Computed values

Formula; Symmetry; System; Theory; Remark; Result; measured
tetragonal Cd3S2Se; I-4m2; -; PET-MAD-S 1.6 (machine-learned potential); -; volume 26 Å³ per atom; -
trigonal Al3NP2; P3m1; (11-20) in-plane biaxial strain of -0.8%; PBEsol+D3(BJ); -; volume 16 Å³ per atom; -
stishovite (SiO2); P42/mnm; -2.4% uniaxial strain along [110]; AM05; -; mean electron effective mass 0.54 electron masses; SiO2 (amorphous): electron mass 0.5 m_e (film, tunnelling effective mass, thermally grown thin oxide, Fowler-Nordheim tunnelling)
cubic Cu3Pt; Pm-3m; -; DFT-PBEsol; -; lowest optical phonon at the zone centre (negative if imaginary) 142.6 cm⁻¹; -
rocksalt SnAs; -; pressure: 1.5 GPa; WC; -; volume 23 Å³ per atom; -
Pb2ZnSTe2; P-3m1; -; PET-OMAD-S (machine-learned potential); -; volume 27 Å³ per atom; -
tetragonal WSiC2; P-4m2; -; DFT-PBEsol; -; formation energy 0.5 eV per atom; -
SrAu2Si2; I4/mmm; -; LAK; -; density of states within about 0.2 eV of the Fermi level 0.292 states/eV per atom; -
lithium niobite (NbLiO2); -; -; DFT (LDA); -; volume 9 Å³ per atom; volume 9.66 Å³/atom (diffraction)
tetragonal ordered ZnTe0.5S0.5; P-4m2; -; DFT-PBEsol; -; bulk modulus 62 GPa; -
Mo; Im-3m; at 5 GPa; PET-OMAD-S (machine-learned potential); -; volume 15 Å³ per atom; Mo (Im-3m) at ambient pressure: volume 15.57 Å³/atom (diffraction)
tetragonal AlBN2; P-4m2; (001) in-plane biaxial strain of +4.5%; DFT (LDA); -; "energy relative to the unstrained cell 46.70 meV/atom; mean in-plane stress, positive in tension 19.57 GPa"; -
delafossite ScCuO2; R-3m; -; DFT-PBEsol; without LO-TO splitting; highest zone-center phonon frequency 693 cm⁻¹; -
trigonal GaCaSiH; P3m1; -; DFT-PBEsol; without LO-TO splitting; highest zone-center phonon frequency 1153 cm⁻¹; -
tetragonal ordered Zn0.5Cd0.5Te; P-4m2; -; PET-OMAD-S (machine-learned potential); -; volume 31 Å³ per atom; -
rocksalt BaS; -; (111) in-plane biaxial strain of -0.75%; DFT (r2SCAN); -; calculated smallest direct gap 2.663 eV; unstrained BaS (NaCl structure, Fm-3m): smallest direct gap 3.94 eV (2 K, at X)